Computed values

r2SCAN predicts that cesium nitrite [P3₁21] has a formation energy of -1.0 eV per atom. As measured, CsNO2 (Pm-3m) has a formation enthalpy of -85 kcal/mol, or -0.921 eV/atom (298 K). PBEsol predicts that Gd₃O [P6₃22] (remark: without LO-TO splitting) has a highest zone-center phonon of 299 cm⁻¹. PBEsol predicts that cadmium fluoride [Pnma] ((010) in-plane biaxial strain of +3%) has a volume of 12 Å³ per atom. Experiment gives unstrained CdF2 (Fm-3m) a volume of 13.03 Å³/atom (diffraction). PBEsol predicts that WRu₆Ti₅ [Cmmm] has a density of states within about 0.4 eV of the Fermi level of 0.759 states/eV per atom, a shear modulus (Hill average) of 111.6 GPa, a Young's modulus (Hill average) of 291.3 GPa, a Poisson's ratio (Hill average) of 0.305, a longitudinal speed of sound in a polycrystal of 6.295 km/s and a transverse speed of sound in a polycrystal of 3.336 km/s. HSE12s predicts that MnRhP [P6̄2m] has a magnetic moment of 1.5 μB per atom. As measured, it has a saturation moment per atom of 1 μB (Fe2P type). PBEsol predicts that In₃B₂Sb₅ [I4̄m2] has a volume of 27 Å³ per atom. HSE06 predicts that SrCaO2 [R-3m] (-2% biaxial strain in the (0001) plane) has an electron effective mass of 0.51 electron masses. PBEsol gives ordered Hf₂Fe₂CoRhAl₀.₅In₁.₅ [Fmm2] a formation energy of -0.4 eV per atom. MGGAC predicts that GeSSe [Ima2] has a theoretical smallest direct gap of 2.362 eV. LDA predicts that Cu₃IrAl₈ [Pm3̄m] has a theoretical band gap of 0.0 eV. WC predicts that Ti3Pd2PtGe2Si [Amm2] has a theoretical band gap of 0.0 eV. optPBE-vdW gives W₈Co [I4/mmm] a density of states within about 0.2 eV of the Fermi level of 0.842 states/eV per atom, a spin polarisation near the Fermi level of -3.87 % and a largest spin moment on one atom of 1.422 μB. HSE06 predicts that TiBr2Cl [Ama2] has a magnetic moment of 0.0 μB per atom. PBEsol+SOC predicts that PdNi6Co3Sn2 [P-3m1] has a magnetic moment of 0.5 μB per atom. HISS predicts that Ca₃Ni₇SiGe [R3m] has a theoretical band gap of 0.0 eV. PET-OMat-S (machine-learned potential) predicts that TaAlGe [Cmcm] has a bulk modulus of 140 GPa. SCAN gives Sc₂MnRh₃ [P3̄m1] (remark: doubtful: it includes the strain energy of another functional's geometry) a formation energy of -0.9 eV per atom. r2SCAN gives Pd₃ZnO₆ [Cmmm] (under uniaxial strain of -0.5% in the [010] direction) a theoretical band gap of 0.3 eV. PET-MAD-S 1.6 (machine-learned potential) gives Y₃AsS [P2₁/m] (remark: without LO-TO splitting) a highest zone-center phonon of 312 cm⁻¹. r2SCAN gives MnFe₂CoNi₂ [Pmmm] a density of states within about 0.2 eV of the Fermi level of 0.672 states/eV per atom, a spin polarisation near the Fermi level of -62.31 % and a largest spin moment on one atom of 3.586 μB. PBEsol+D3 predicts that BaMg₂Ag₄ [I4/mmm] has a theoretical band gap of 0.0 eV. RS-DDH predicts that C₁₈H₄Cl₄As₄S₄ [P1̄] (pressure: 2 GPa) has a theoretical band gap of 1.8 eV. PBEsol gives TaAu₆Sb [P4/mmm] a density of 16.99 g/cm³, a mean distance to the nearest neighbour of 2.876 Å, a lattice constant a of 4.186 Å, a lattice constant c of 8.282 Å and a mean distance from the Au site to its 12 nearest neighbours of 2.950 Å. BEEF-vdW predicts that BaMg₂ [C2/c] has a formation energy of 0.0 eV per atom. When BaMg2 (β) is measured, the formation enthalpy is -6.3 kJ/mol. r2SCAN predicts that Al₅BNP₃As₂ [Pm] ((100) in-plane biaxial strain of +1%) has a volume of 18 Å³ per atom. r2SCAN predicts that Be₄MgTe₅ [I4̄m2] (remark: doubtful: two programs disagree under PBEsol) has a lattice constant c of 29.60 Å. PET-MAD-S 1.6 (machine-learned potential) gives ordered Sr₀.₅Ca₀.₅Mg₂O₃ [C2/m] ((001) in-plane biaxial strain of +1.5%) a volume of 12 Å³ per atom. PBEsol+DMFT gives BaFe₄O₇ [P6₃/m] (under uniaxial strain of +1.5% in the [11̄00] direction) (remark: not the ground state) a largest lasting moment of a d shell in the paramagnet of 4.723 μB and a largest instantaneous moment of a d shell of 4.748 μB. HSE06+D3(BJ) predicts that Ti₃SeTe₅ [P3m1] (+1.5% shear deformation between [11̄00] and [112̄0]) has a density of states within about 0.2 eV of the Fermi level of 0.254 states/eV per atom. WC predicts that Ti₅Co₄Al [P4/mmm] ((110) in-plane biaxial strain of -3%) has a spin polarisation near the Fermi level of 3.52 % and a largest spin moment on one atom of 0.576 μB. SCC-DFTB+LJ (tight binding) gives C₁₂H₈O₂S [C2/c] (pressure: 0.5 GPa) a theoretical smallest direct gap of 3.554 eV. HSE06+BSE predicts that Hf2SnGeO8 [I-4m2] (+2.25% shear strain between [110] and [001]) has a refractive index at 589 nm with excitons of 2.131.